Simulation summary

Formula	Symmetry	Method	Remark	Result	lab value
CoSnO3	R-3	HSE	-	computed least direct gap 2.78 eV; computed band gap with spin-orbit coupling 2.75 eV	-
Br8Ga2InRb	P-3	HSE	-	computed least direct gap 3.60 eV; computed band gap with spin-orbit coupling 3.58 eV	-
C14H8Cl2	P-1	HSE	-	computed least direct gap 2.35 eV; computed band gap with spin-orbit coupling 2.26 eV	-
Na2Mg(SO4)2·16H2O	P-1	r2SCAN+rVV10	-	computed least direct gap 5.90 eV	-
BrCsO4	I4_1/amd	r²SCAN	-	computed least direct gap 4.22 eV	-
Ca2CrN2	C2/m	HSE	-	computed least direct gap 0.82 eV	-
Pu2Te6Tl3U	C2/m	HSE	-	computed least direct gap 1.36 eV	-
MnO6V2	C2/m	r2SCAN+U	-	computed least direct gap 1.63 eV	smallest direct gap 1.44 eV (powder, diffuse reflectance)
C10H18N8S2	C2/c	HSE	-	computed least direct gap 4.95 eV; computed band gap with spin-orbit coupling 4.95 eV	-
AcB2O6Y	C2/c	HSE	-	computed least direct gap 6.74 eV; computed band gap with spin-orbit coupling 6.47 eV; computed least direct gap with spin-orbit coupling 6.74 eV	-
AgO6Se2Sr	C2/c	HSE	-	computed least direct gap 2.28 eV	-
CuEr2O14S2Te2	P-1	HSE	4f levels left out	computed least direct gap 4.36 eV; computed band gap with spin-orbit coupling 4.33 eV	-
Ca2FeVO6	P21/c	HSE	-	computed least direct gap 2.62 eV	-
Na4(O2)F5	C2/m	HSE	-	computed least direct gap 2.10 eV	-
CaNPSr2	P4/mmm	HSE	-	computed least direct gap 1.07 eV; computed band gap with spin-orbit coupling 1.07 eV	-
AgNpH2Cl8	P-1	HSE	-	computed least direct gap 1.54 eV	-
AcB2MoO6	R-3	HSE	-	computed least direct gap 4.19 eV	-
β-La2O6W	-	HSE	-	computed least direct gap 4.81 eV; computed band gap with spin-orbit coupling 4.67 eV; computed least direct gap with spin-orbit coupling 4.73 eV	-
C8H4FNO2	P2_1/c	r2SCAN+rVV10	-	computed least direct gap 2.04 eV	-
YbH2P2O7	C2/c	HSE	-	computed least direct gap 2.43 eV; computed band gap with spin-orbit coupling 1.80 eV; computed least direct gap with spin-orbit coupling 1.80 eV	-
BiMn2SnO6	P1	HSE	-	computed least direct gap 2.68 eV; computed band gap with spin-orbit coupling 2.59 eV	-
AgF6Li2Zn	P1	HSE	-	computed least direct gap 2.96 eV	-
B3O9Sr3Y	R-3	HSE	-	computed least direct gap 6.47 eV; computed band gap with spin-orbit coupling 6.44 eV	-
BrCaNYb	R3m	HSE	-	computed least direct gap 1.55 eV; computed band gap with spin-orbit coupling 0.97 eV; computed least direct gap with spin-orbit coupling 1.00 eV	-
AcO6PbTa	P-31c	HSE	-	computed least direct gap 3.51 eV; computed band gap with spin-orbit coupling 3.47 eV; computed least direct gap with spin-orbit coupling 3.47 eV	-
CsGd(SO4)2	P-3	HSE	-	computed least direct gap 7.39 eV	-
Cs2LiNbSe4	Fddd	r2SCAN+rVV10	-	computed least direct gap 2.14 eV	-
CaCr2LaO6	Pmn2_1	HSE	-	computed least direct gap 1.68 eV	-
Hf2NiRuSb2	I-42d	HSE	-	computed least direct gap 1.10 eV; computed band gap with spin-orbit coupling 0.77 eV; computed least direct gap with spin-orbit coupling 1.10 eV	-
CrFe3Mn2O24P6	P1	r2SCAN+U	-	computed least direct gap 0.17 eV	-
RaCuAmS3	Cmcm	HSE	-	computed least direct gap 1.75 eV	-
Cl6NpSc	C2/m	HSE	-	computed least direct gap 3.00 eV	-